{"formula": "rhombohedral Mg₃Ga₂Se₆ (magnesium gallium selenide)", "sg": "R3, No. 146", "xc": "HSE06", "calculated band gap [eV]": 2.35}
{"formula": "tetragonal Zr₂Pd₂Ag intermetallic", "sg": "I4/mmm, No. 139", "xc": "r2SCAN", "Wulff-averaged surface energy [J/m2]": 1.667, "area fraction of the dominant facet family in the Wulff shape [%]": 40, "Wulff shape flatness": 1, "elongation of the Wulff shape": 1, "sphericity (Wulff construction)": 0.94, "energy of formation for a particle 5 nanometres in size [eV atom⁻¹]": -0.258}
{"formula": "cubic Ca3 Cl3 N1", "sg": "I4₁32, No. 214", "xc": "r2SCAN", "bulk modulus K [GPa]": 39}
{"formula": "Sr2NiMoO6", "sg": "I4/m", "xc": "r²SCAN+U", "formation energy from the elements [eV atom⁻¹]": -2.50, "experiment": "formation enthalpy = -2418 kJ/mol (powder, 298.15 K, drop solution calorimetry)"}
{"formula": "orthorhombic Cl1 O3 Sb1 Te1", "sg": "Pnma, No. 62", "xc": "r²SCAN+D4", "formation energy from the elements [eV atom⁻¹]": -1.25}
{"formula": "rhombohedral B6 Ba6 Cr1 O18 Sc1", "sg": "R3̄, No. 148", "xc": "HSE06", "formation energy from the elements [eV atom⁻¹]": -2.91}
{"formula": "tetragonal Y₂GaS (yttrium gallium sulfide)", "sg": "I4₁/amd, No. 141", "xc": "r²SCAN+rVV10", "net magnetic moment μ [μ_B/atom]": 0.00}
{"formula": "monoclinic Cr₃Ir₇ intermetallic", "sg": "C2/m, No. 12", "case": "(311̄) surface plane", "xc": "r2SCAN", "γ_surf [J/m2]": 3.00}
{"formula": "monoclinic Y₃SnTe₂ (yttrium tin telluride)", "sg": "C2/c, No. 15", "xc": "r²SCAN+rVV10", "volume [Å³ per atom]": 29.4}
{"formula": "Mg3Se2S", "sg": "Cc", "case": "(13-3) surface", "xc": "r2SCAN", "γ_surf [J/m2]": 0.58}
{"formula": "tetragonal MnCoGa intermetallic", "sg": "I4mm, No. 107", "case": "(110) surface plane", "xc": "RPBE", "RPBE-calculated hydrogen adsorption energy ΔE_H* [eV]": -0.30, "RPBE-calculated adsorption energy E_ads for CH₃ [eV]": 1.05, "RPBE adsorption energy of H relative to that of CH₃ [eV]": -1.35}
{"formula": "orthorhombic Cd1 Se1 Te4 Zn4", "sg": "Imm2, No. 44", "case": "Li-on-Zn substitution", "xc": "the study of a defect (r²SCAN+rVV10, against HSE06's band edges)", "dopant E_form (mid-gap Fermi level) [eV]": 0.02}
{"formula": "monoclinic Ag2 Cd1 S1 Sn1 Te3", "sg": "Cm, No. 8", "case": "Fe in an interstitial position", "xc": "r²SCAN+rVV10, against HSE06's band edges", "deepest defect energy level (above the VBM or below the CBM, whichever is closer) [eV]": 0.27}
{"formula": "YAg2", "sg": "I4/mmm", "case": "(112) surface", "xc": "r²SCAN+rVV10", "work function φ [eV]": 3.03}
{"formula": "Mn2Al2As", "sg": "C2/m", "xc": "r2SCAN", "density [g/cm³]": 5.03, "E_compound − E_competing phases [meV per atom]": 287, "energy of cohesion [eV atom⁻¹]": 3.43, "N(E_F) [per eV per atom]": 0.26}
{"formula": "tetragonal HfTiRe intermetallic", "sg": "P4/nmm, No. 129", "xc": "r2SCAN", "remark": "the magnetic order is undecided", "maximum local magnetic moment [μ_B]": 0.48, "spontaneous magnetization [T]": 0.26, "abs(P(E_F)) [%]": 37, "energy gain of the FM state over the most stable alternative spin configuration [meV per magnetic atom]": 2}
{"formula": "monoclinic Sn₃WO₆ (tin tungsten oxide)", "sg": "C2/c, No. 15", "case": "(001) surface plane", "xc": "band alignment in G0W0 (on r²SCAN's bands)", "ionization energy (G0W0) [eV]": 6.99, "one-shot GW electron affinity at the most stable facet [eV]": 3.78}
{"formula": "orthorhombic BiCuS (bismuth copper sulfide)", "sg": "Pnma, No. 62", "xc": "HSE06", "calculated direct gap E_g^dir [eV]": 0.36, "calculated band-gap energy (incl. SOC) [eV]": 0.00}
{"formula": "monoclinic Mg₂AuZn intermetallic", "sg": "P2₁/m, No. 11", "xc": "r2SCAN", "volume [Å³ per atom]": 18.0}
{"formula": "orthorhombic LaNi₂In intermetallic", "sg": "Pmma, No. 51", "case": "(001) surface plane, no spin", "xc": "r2SCAN", "work function φ [eV]": 3.56}
{"formula": "monoclinic Rb₃AlO₃ (rubidium aluminum oxide)", "sg": "C2/m, No. 12", "xc": "HSE06", "calculated band gap [eV]": 4.29}
{"formula": "triclinic Sc₄Ti₃O₁₂ (scandium titanium oxide)", "sg": "P1̄, No. 2", "xc": "r2SCAN", "shear modulus G [GPa]": 96, "Young's modulus of elasticity [GPa]": 250}
{"formula": "orthorhombic AgMgGaSe₃ (silver magnesium gallium selenide)", "sg": "C222₁, No. 20", "case": "(310) surface plane", "xc": "r²SCAN+rVV10", "ionization potential (IP) [eV]": 5.92}
{"formula": "rhombohedral Sr₄CaO₅ (strontium calcium oxide)", "sg": "R3̄m, No. 166", "xc": "an estimate of Ce³⁺'s light (r²SCAN+U ΔSCF and a learned potential's force constants)", "estimated Ce³⁺ Stokes shift [eV]": 0.48, "estimated FWHM of each of the two Ce³⁺ emission bands at 300 K [meV]": 288}
{"formula": "pyrochlore Gd₂Zr₂O₇", "xc": "r2SCAN", "maximum local magnetic moment [μ_B]": 6.86, "spontaneous magnetization [T]": 0.00, "energy gain of the FM state over the most stable alternative spin configuration [meV per magnetic atom]": -2}
{"formula": "tetragonal As1 Au1 N2", "sg": "I4̄2d, No. 122", "xc": "HSE06", "calculated band gap [eV]": 0.32}
{"formula": "CaRu2B2", "sg": "I4/mmm", "xc": "PBEsol", "formation energy from the elements [eV atom⁻¹]": -0.32}
{"formula": "orthorhombic TiCu₃Zn intermetallic", "sg": "Cmcm, No. 63", "case": "(001) surface plane", "xc": "r2SCAN", "adsorption energy of intact H₂ (r²SCAN) [eV]": -0.42}
{"formula": "tetragonal Al1 B1 S4 Zn1", "sg": "I4̄, No. 82", "xc": "HISS", "calculated bandgap energy E_g from HISS [eV]": 4.52, "calculated HISS minimum direct gap minus fundamental gap [eV]": 0.00}
{"formula": "rhombohedral Y₂Ni₇ intermetallic", "sg": "R3̄m, No. 166", "xc": "r2SCAN", "density [g/cm³]": 7.86, "E_compound − E_competing phases [meV per atom]": -2, "energy of cohesion [eV atom⁻¹]": 4.87, "N(E_F) [per eV per atom]": 0.76}
{"formula": "monoclinic Pt₅Ag₆ intermetallic", "sg": "C2/m, No. 12", "xc": "r2SCAN", "shear modulus G [GPa]": 48, "Young's modulus of elasticity [GPa]": 131}
{"formula": "CuCoO2", "sg": "P63/mmc", "xc": "r²SCAN+U+rVV10", "shear modulus G [GPa]": 78, "Young's modulus of elasticity [GPa]": 209}